the cesium rubidium silver fluoride Cs₂RbAgF₄ (Immm) was studied in r2SCAN meta-GGA, where its density equals 4.833 g/cm³, its mean distance to the nearest neighbour equals 2.559 Å, its lattice constant a equals 3.894 Å, its lattice constant b equals 6.817 Å, its lattice constant c equals 13.85 Å and its mean distance from Cs to its 6 nearest neighbours equals 2.938 Å. the zinc thallium tin arsenide ZnTl₂SnAs₄ (I-42m) was studied in r2SCAN meta-GGA, where its density equals 6.646 g/cm³, its mean distance to the nearest neighbour equals 2.557 Å, its lattice constant a equals 6.046 Å, its lattice constant c equals 12.20 Å and its mean distance from the Tl site to its 4 nearest neighbours equals 2.694 Å. Within r2SCAN+D3(BJ), the bismuth telluride Bi₂Te₅ (C2/m) is found to have a density of 7.037 g/cm³, a mean distance to the nearest neighbour of 2.955 Å, a lattice constant a of 14.62 Å, a lattice constant b of 4.262 Å, a lattice constant c of 9.707 Å and a β of the conventional cell of 124.5 °. Within r2SCAN meta-GGA, CsBaCO₃F (P-6m2) is found to have a density of 4.181 g/cm³, a mean distance to the nearest neighbour of 1.933 Å, a lattice constant a of 5.578 Å, a lattice constant c of 5.147 Å and a mean distance from the Ba site to its 8 nearest neighbours of 2.749 Å. Within r2SCAN meta-GGA, WTi intermetallic (P4₂/mmc) is found to have a density of 11.81 g/cm³, a mean distance to the nearest neighbour of 2.599 Å, a lattice constant a of 5.054 Å, a lattice constant c of 5.104 Å and a mean distance from the Ti site to its 14 nearest neighbours of 2.948 Å. BeZn₄Se₃Te₂ (Imm2) was studied in r2SCAN meta-GGA, where its density equals 5.314 g/cm³, its mean distance to the nearest neighbour equals 2.455 Å, its lattice constant a equals 4.063 Å, its lattice constant b equals 4.074 Å, its lattice constant c equals 28.80 Å and its mean distance from the Be site to its 4 nearest neighbours equals 2.400 Å. Within r2SCAN meta-GGA, AgCu₂Ga intermetallic (P-6m2) is found to have a density of 9.028 g/cm³, a mean distance to the nearest neighbour of 2.603 Å, a lattice constant a of 2.767 Å, a lattice constant c of 8.452 Å and a mean distance from the Ga site to its 12 nearest neighbours of 2.662 Å. the strontium aluminum gallium germanide SrAl₂GaGe (Imm2) was studied in r2SCAN meta-GGA, where its density equals 4.309 g/cm³, its mean distance to the nearest neighbour equals 2.725 Å, its lattice constant a equals 4.368 Å, its lattice constant b equals 4.765 Å, its lattice constant c equals 10.51 Å and its mean distance from the Al site to its first shell of neighbours equals 2.638 Å. the barium copper oxide BaCu₂O₂ (I4₁/amd) was studied in r2SCAN meta-GGA, where its density equals 5.978 g/cm³, its mean distance to the nearest neighbour equals 1.987 Å, its lattice constant a equals 5.729 Å, its lattice constant c equals 10.03 Å and its mean distance from the Cu site to its 2 nearest neighbours equals 1.825 Å. In experiments on it, a = 5.722, c = 10.064 Å (diffraction). Within r2SCAN meta-GGA, the hafnium tin oxide Hf₃SnO₈ (P-43m) is found to have a density of 9.899 g/cm³, a mean distance to the nearest neighbour of 2.055 Å, a lattice constant a of 5.081 Å and a mean distance from the Sn site to its 4 nearest neighbours of 1.974 Å. HfV2S4Se2 (P-3m1) was studied in rVV10, where its density equals 5.047 g/cm³, its mean distance to the nearest neighbour equals 2.480 Å, its lattice constant a equals 3.495 Å, its lattice constant c equals 17.62 Å and its mean distance from the Hf site to its 6 nearest neighbours equals 2.533 Å. HfVAl₂ intermetallic (P4/mmm) was studied in r2SCAN meta-GGA, where its density equals 7.208 g/cm³, its mean distance to the nearest neighbour equals 2.763 Å, its lattice constant a equals 2.839 Å, its lattice constant c equals 8.101 Å and its mean distance from the Hf site to its 12 nearest neighbours equals 2.926 Å. Within r2SCAN meta-GGA, Sr2Ru4GaGeAs2 (Amm2) is found to have a density of 7.510 g/cm³, a mean distance to the nearest neighbour of 2.606 Å, a lattice constant a of 6.059 Å, a lattice constant b of 6.066 Å, a lattice constant c of 10.49 Å and a mean distance from Ge to its 4 nearest neighbours of 2.418 Å. Within r2SCAN+rVV10, the tin scandium telluride Sn₂Sc₂Te₅ (P-3m1) is found to have a density of 5.735 g/cm³, a mean distance to the nearest neighbour of 2.996 Å, a lattice constant a of 4.281 Å, a lattice constant c of 17.61 Å and a mean distance from the Sc site to its 6 nearest neighbours of 2.974 Å. the barium chromium niobium sulfide Ba₂CrNbS₆ (Fm-3m) was studied in r2SCAN meta-GGA (remark: not the ground state), where its density equals 4.523 g/cm³, its mean distance to the nearest neighbour equals 2.599 Å, its lattice constant a equals 9.650 Å and its mean distance from S to its 2 nearest neighbours equals 2.412 Å. Within r2SCAN meta-GGA, Ti₂Li intermetallic (I4/mmm) is found to have a density of 3.077 g/cm³, a mean distance to the nearest neighbour of 2.756 Å, a lattice constant a of 2.781 Å, a lattice constant c of 14.33 Å and a mean distance from the Li site to its 12 nearest neighbours of 3.114 Å.